Simulation summary

When trigonal ordered Hf0.5Zr0.5TiNbN3 (#156) (biaxial ε_∥ = +1.2%, (0001) plane) is calculated with GGA-PBEsol, the atomic volume is 10.6 Å³ per atom.
When trigonal Ga5AlN6 (#156) is calculated with WC, the calculated electronic band gap is 2.23 eV.
Experiment gives Cr2S3 (phase not stated) a formation enthalpy of -432.3 kJ/mol (298.15 K). When Cr2S3 (R-3) is calculated with AM05 (remark: doubtful: it includes the strain energy of another functional's geometry), the ΔE_f is -0.62 eV per atom.
Measurements on unstrained AlAs (zinc blende, F-43m) find a smallest direct gap of 3.03 eV (300 K). We ran HSE06@PBE on B3 AlAs (biaxial ε_∥ = -4.5%, (110) plane) and found that its calculated minimum vertical band gap is 2.663 eV.
When hexagonal YPt5 (#191) is calculated with GGA-PBEsol, the ΔE_f is -0.65 eV per atom.
When beta-Si3N4 (#176) (biaxial ε_∥ = +0.5%, (0001) plane) is calculated with PET-OMat-S+D3(BJ) (machine-learned potential), the strain energy E_s is 0.847 meV per atom and the direction-averaged in-plane stress σ_ip (positive for tension) is 2.638 GPa.
When orthorhombic VCuNi (#44) is calculated with GGA-PBE, the density of states N(E) averaged over approximately E_F ± 0.2 eV is 0.736 states/eV per atom and the average v_F is 3.294 10⁵ m/s.
We ran GGA-PBE on monoclinic ordered In0.25Ga0.5Al0.25P (#8) (biaxial ε_∥ = +2%, (010) plane) and found that its atomic volume is 22.8 Å³ per atom.
We ran GGA-PBE on SnGe2N4 (Imma) (+1.5% biaxial strain in the (001) plane, other dimensions held) and found that its average nearest-neighbor distance is 2.003 Å, its shortest center-to-vertex distance in the Sn coordination polyhedron is 2.165 Å and its longest Sn–neighbour distance in the first coordination sphere is 2.171 Å.
When tetragonal ordered PbZr0.5Ti0.5O3 (#123) (using the Ba2ZrTiO6 cell parameters) is calculated with mBJ, the hole effective mass (harmonic mean over directions) is 0.581 m0.
We ran GGA-PBE on hcp Ag (P63/mmc) (remark: without LO-TO splitting) and found that its top zone-centre optical mode is 155 cm-1.
When W2IrPt (Pmm2) is calculated with GGA-PBE, the ΔE_f is -0.28 eV per atom.
When Mg3Cd3SeTe5 (P3m1) (+3.6% biaxial strain in the (10-10) plane) is calculated with PET-MAD-S 1.6 (machine-learned potential), the strain energy E_s is 15.49 meV per atom and the direction-averaged in-plane stress σ_ip (positive for tension) is 2.061 GPa.
When orthorhombic ordered Ba0.5Sr0.5FCl (#74) (under uniaxial strain of -0.5% in the [010] direction) is calculated with GGA-PBE, the lattice parameter along the a axis is 6.085 Å, the lattice parameter b is 6.092 Å, the lattice parameter c is 14.40 Å, the volumetric mass density is 4.153 g cm⁻³, the average nearest-neighbor distance is 2.769 Å and the shortest center-to-vertex distance in the Ba coordination polyhedron is 2.675 Å.
Measurements on NiFe (P4/mmm) at ambient pressure find a volume of 11.49 Å³/atom (diffraction). When NiFe (Pm-3m) (at 2.5 GPa) is calculated with revPBE, the atomic volume is 11.7 Å³ per atom.
When trigonal PbTiCO (#156) is calculated with MACE-MPA-0 (machine-learned potential) (remark: doubtful: it includes the strain energy of another functional's geometry), the ΔE_f is -0.70 eV per atom.
We ran GGA-PBEsol on trigonal ordered Zr0.5Hf0.5Mo2N3 (#164) (ε = -3% along [0001], all other strain components zero) and found that its average nearest-neighbor distance is 2.158 Å, its shortest center-to-vertex distance in the Hf coordination polyhedron is 2.209 Å and its longest Hf–neighbour distance in the first coordination sphere is 2.209 Å.
When trigonal TaGe2Sb (#156) (using the VGe2Sb cell parameters) is calculated with r²SCAN+D3(BJ), the density of states N(E) averaged over approximately E_F ± 0.4 eV is 0.502 states/eV per atom.
When orthorhombic NiCu (#65) is calculated with EAM (force field), the total-energy difference E − E_P4/mmm is 41.48 meV per atom.
We ran MACE-MPA-0+D3(BJ) (machine-learned potential) on cubic Ba2TiSnO6 (#225) and found that its atomic volume is 13.5 Å³ per atom.
When orthorhombic PtCuAl4 (#65) is calculated with PET-OMat-S (machine-learned potential), the atomic volume is 17.1 Å³ per atom.
When Fe2PtNi (Cmmm) (-3% biaxial strain in the (010) plane) is calculated with GGA-PBEsol, the density of states N(E) averaged over approximately E_F ± 0.2 eV is 0.700 states/eV per atom, the average v_F is 3.891 10⁵ m/s, the spin polarization around the Fermi energy is -27.40 %, the largest single-site spin moment (m_max) is 2.614 Bohr magnetons and the direction-averaged in-plane stress σ_ip (positive for tension) is -12.54 GPa.
We ran r²SCAN+rVV10 on hexagonal Ge2Bi2Te5 (under biaxial strain of -1.5% in the (0001) plane, other dimensions fixed) and found that its average nearest-neighbor distance is 2.990 Å, its shortest center-to-vertex distance in the Ge coordination polyhedron is 2.955 Å and its longest Ge–neighbour distance in the first coordination sphere is 2.975 Å.
Experiment gives LiBr (Fm-3m) a highest zone-centre phonon of 171 cm⁻¹ (film, 295 K, far-infrared transmission minimum). When wurtzite LiBr is calculated with GGA-PBEsol (remark: without LO-TO splitting), the top zone-centre optical mode is 335 cm-1.
When Nb4AlTe8 (F-43m) is calculated with GGA-PBEsol, the atomic volume is 26.1 Å³ per atom.
When Pd2CoNiO4 (P2/m) (-1.5% uniaxial strain along [001]) is calculated with GGA-PBEsol, the density of states N(E) averaged over approximately E_F ± 0.2 eV is 0.524 states/eV per atom, the spin polarization around the Fermi energy is 51.20 %, the largest single-site spin moment (m_max) is 0.606 Bohr magnetons, the strain energy E_s is 2.426 meV per atom and the axial stress under uniaxial loading (tensile positive) is -4.850 GPa.
Experimentally, W (Im-3m) has a shear modulus of 150 GPa (approximate), a Young's modulus of 405 GPa (298 K, fibre), a C11 of 501 GPa (bcc), a C12 of 204.5 GPa (single crystal, 300 K, adiabatic), a C44 of 151 GPa (bcc, single crystal, 298 K) and a Poisson's ratio of 0.28 (polycrystal, 295 K). When W (Im-3m) is calculated with SevenNet-0 (machine-learned potential), the modulus of rigidity (Hill average) is 31.34 GPa, the isotropic Young's modulus in the Voigt–Reuss–Hill (VRH) scheme is 90.87 GPa, the elastic stiffness constant C11 is 366.9 GPa, the elastic stiffness constant C12 is 267.1 GPa, the elastic stiffness constant C44 is 22.75 GPa and the ν_H is 0.450.
When Ga2AlSb3 (P3m1) (P3m1 order with 33% unlike pairs) is calculated with RPBE (remark: doubtful: it includes the strain energy of another functional's geometry), the energy difference ΔE with respect to the P3m1 arrangement having 17% dissimilar-atom pairs is 0.141 meV per atom.
As measured, ThGeS (I4/mmm) has a volume of 22.18 Å³/atom (diffraction). When tetragonal ThGeS (#139) is calculated with PET-MAD-S 1.6 (machine-learned potential), the atomic volume is 22.4 Å³ per atom.
When cubic RbH (#225) (using the KH cell parameters) is calculated with GGA-PBEsol (remark: without LO-TO splitting), the top zone-centre optical mode is 586 cm-1.
Measurements on Sn3N4 (γ, spinel, Fd-3m) find a band gap of 1.6 eV (direct, approximate). We ran GGA-PBEsol on cubic Sn3N4 (#220) and found that its calculated minimum vertical band gap is 0.295 eV.
We ran SevenNet-l3i5 (machine-learned potential) on rhombohedral ordered Ge0.75Si0.25 (#160) and found that its atomic volume is 22.8 Å³ per atom.